Simulation summary

Measurements on SiC (24-layer polytype, R3m) at ambient pressure find a volume of 10.37 Å³/atom (diffraction). According to DFT (LDA), SiC (P-6m2, No. 187) (3 GPa) has a V/N of 12.2 Å³/atom.